In2GaAlN4 in No. 156
functional: HSE06@PBE
computed band gap: 1.38 eV

Ga3PAsSb in No. 44
functional: HSE03
computed band gap: 0.73 eV

Cu3NbSe2S2 in No. 35
functional: HSE06 hybrid DFT
computed band gap: 2.39 eV

WTi3Se5TeS2 in No. 156, +1.5% shear, axes [1-100] and [0001]
functional: vdW-DF
computed band gap: 0.00 eV

tantalum pentoxide in No. 65, relaxed from P2/m
functional: GW (G₀W₀@PBE)
computed band gap: 3.41 eV
observed: Ta2O5 (phase not stated): band gap 4.0 eV

ZrSSe in P-3m1
functional: GFN1-xTB (tight binding)
remark: doubtful: it relaxed to a cell whose proportions differ from the given one's by over 8%
computed band gap: 0.06 eV
observed: band gap 1.46 eV (single crystal, n-type, approximate)

LaYGeI2 in No. 160
functional: GW (G₀W₀@PBE)
computed band gap: 0.55 eV

hexagonal lithium antimonide
functional: DFT (PBEsol)
computed band gap: 0.39 eV
observed: band gap 1.0 eV (hexagonal, n-type)

Cd3MgZn2O6 in No. 157
functional: r2SCAN meta-GGA
computed band gap: 0.77 eV

Li4RuIrO6 in No. 5, (010) in-plane biaxial strain of +2.4%, no out-of-plane cell relaxation
functional: DFT (PBEsol)
computed band gap: 0.00 eV

Fe7Pt8Ni in No. 65
functional: DFT-LDA
computed band gap: 0.00 eV

Ti4CoAlN2 in No. 187, uniaxial ε_[0001] = +3%, ε⊥ = 0
functional: DFT (PBEsol)
computed band gap: 0.00 eV

ZrSnS2Se2, freestanding sheet
functional: DFT-LDA
computed band gap: 0.00 eV

α-alane (aluminum hydride), uniaxial strain ε = +2% along [0001]
functional: DFT (PBE)
computed band gap: 2.00 eV
observed: unstrained AlH3 (R-3c): optical gap 3.72 eV (powder, UV-vis diffuse reflectance absorption edge)

Li2TaNbO6 in No. 148, (0001) in-plane biaxial strain of +4.5%, no out-of-plane cell relaxation
functional: PBE0@PBE
computed band gap: 5.18 eV

Ru2Ni in P63/mmc
functional: r2SCAN meta-GGA
computed band gap: 0.00 eV